## ScInGa2O6 in P3m1, at 6 GPa
PBE results
cell volume per atom: 11.6 Å³/atom

## PbAl2TiO6 in I-42m
SevenNet-l3i5 (machine-learned potential) results
cell volume per atom: 10.3 Å³/atom

## ordered BaZr0.5Ti0.5O3 in P4/mmm, -1% axial strain in the [001] direction
PBEsol results
cell volume per atom: 13.6 Å³/atom

## WHf2TiS5Se3 in Pm
r2SCAN+D3(BJ) results
cell volume per atom: 21.4 Å³/atom

## Li2PdI6 in I4/mmm, P = 1 GPa
MACE-MPA-0 (machine-learned potential) results
remark: doubtful: it relaxed to a cell whose proportions differ from the given one's by over 8%
cell volume per atom: 34.2 Å³/atom

## BaLiTeF in P4/nmm
LDA results
cell volume per atom: 22.9 Å³/atom

## ordered In0.5Ga0.5P0.5Sb0.5 in Pmm2
PBEsol results
cell volume per atom: 26.8 Å³/atom

## InGa5N6 in Cm, -2% biaxial strain in the (001) plane
PBE results
cell volume per atom: 12.1 Å³/atom

## α-tin monoxide in P4/nmm, ε_biax = -1.5% in the (001) plane
LDA results
cell volume per atom: 16.6 Å³/atom
measured: unstrained SnO (P4/nmm): volume = 18.13 Å³/atom (296 K, diffraction)

## B2 CoFe in Pm-3m, ε_biax = -1.2% in the (001) plane
MEAM (force field) results
cell volume per atom: 11.6 Å³/atom
measured: unstrained CoFe (Pm-3m): volume = 11.66 Å³/atom (diffraction)

## Cr2AlTaSe6 in R3
MACE-MPA-0 (machine-learned potential) results
cell volume per atom: 21.0 Å³/atom

## GeSc2SeTe3 in Imm2, +1.6% uniaxial strain along [010]
PBEsol results
cell volume per atom: 27.0 Å³/atom

## ordered Hg0.5Zn0.5S0.5Se0.5 in P3m1, ε_biax = +0.5% in the (11-20) plane
vdW-DF-C09 results
cell volume per atom: 24.3 Å³/atom

## tiemannite (mercury selenide)
PBEsol results
cell volume per atom: 28.8 Å³/atom
measured: volume = 28.15 Å³/atom (diffraction)

## CdZn2O3 in Imm2, ε_biax = +1% in the (001) plane
PET-MAD-S 1.6 (machine-learned potential) results
cell volume per atom: 13.1 Å³/atom

## SnGeSi4 in P3m1
r2SCAN results
cell volume per atom: 22.8 Å³/atom

## Fe4CoNi3 in I4/mmm
PBEsol results
cell volume per atom: 10.7 Å³/atom

## Sn2HfGeSi2N8 in Pm, +0.8% biaxial strain in the (001) plane
LDA results
cell volume per atom: 13.5 Å³/atom

## ordered Na0.5Li0.5Ta0.5Nb0.5O3 in R3, ε_biax = -1% in the (10-10) plane
PBE results
cell volume per atom: 11.5 Å³/atom

## In3Al3P3Sb2As in Amm2
r2SCAN results
cell volume per atom: 26.0 Å³/atom

## theta-aluminum oxide, +4.5% axial strain in the [010] direction
PBE results
cell volume per atom: 9.9 Å³/atom
measured: unstrained Al2O3 (C2/m): volume = 9.37 Å³/atom (diffraction)

## magnesium metavanadate in Fm-3m
r2SCAN results
cell volume per atom: 11.0 Å³/atom
measured: MgV2O6 (C2/m): volume = 11.28 Å³/atom (diffraction)

## KHgCl3 in Pm-3m
vdW-DF-cx results
cell volume per atom: 28.2 Å³/atom

## wurtzite InP in P63mc
GFN1-xTB (tight binding) results
cell volume per atom: 26.7 Å³/atom
measured: InP (F-43m): volume = 25.27 Å³/atom (diffraction)